DFT results

MnP-type PdGe in Pnma, no spin by r²SCAN -> volume per atom 16.1 Å³/atom [measured: PdGe (Pnma): volume = 15.75 Å³/atom (diffraction)]
SrAuSb in P6₃/mmc, no. 194 by r2SCAN+rVV10 -> bulk modulus B_0 57 GPa
SrCaMoTe₄ in P2/m, no. 10 by r2SCAN+rVV10 -> volume per atom 31.2 Å³/atom
La₂NiMnO₆ (lanthanum nickel manganese oxide) in Cc, no. 9 by derived from the RPA on the spins' coupling (on r2SCAN+U's orbitals) -> RPA energy of the ferromagnetic state relative to the most stable antiparallel order 45 meV per magnetic atom
Mg2Fe2SnRu2O12 in C2/m by r²SCAN -> stabilisation energy of the lowest-energy order found (collinear or non-collinear) with respect to the candidate's own magnetic order 0.0 meV per magnetic atom, stabilisation energy of non-collinear magnetic order at fixed crystal structure 0.0 meV per magnetic atom, noncollinear stabilization energy relative to the most stable collinear configuration 0.0 meV per magnetic atom, energy gain of noncoplanar order over the lowest coplanar or collinear state 0.0 meV per magnetic atom, energy of the FM state above the lowest magnetic order (collinear or noncollinear) 149 meV per magnetic atom, magnetization allowing for noncollinear spins 0.00 T
CuCoAuSe₃ in P3m1, no. 156 by r2SCAN+rVV10 -> heat of formation -0.20 eV/atom
GaTa₃N₆ in P4/nmm, no. 129 by r²SCAN -> magnetic moment per atom 0.00 Bohr magnetons per atom
MgAg2 in Immm, no spin by r²SCAN -> volume per atom 17.7 Å³/atom
Sn2TeO6 in P21/c, no spin by r2SCAN+rVV10 -> volume per atom 13.0 Å³/atom
NaMg4 in P-3 by r²SCAN -> heat of formation 0.02 eV/atom
BCNF₄ in Pnma, no. 62 by HSE06+D3 -> calculated E_gap 9.35 eV
YCr₂As₃ in P6₃/mmc, no. 194 by r2SCAN+rVV10 -> mass density 6.12 g cm⁻³, energy relative to the most stable decomposition products 63 meV per atom, cohesive energy 4.32 eV/atom, N(E_F) 0.13 per eV per atom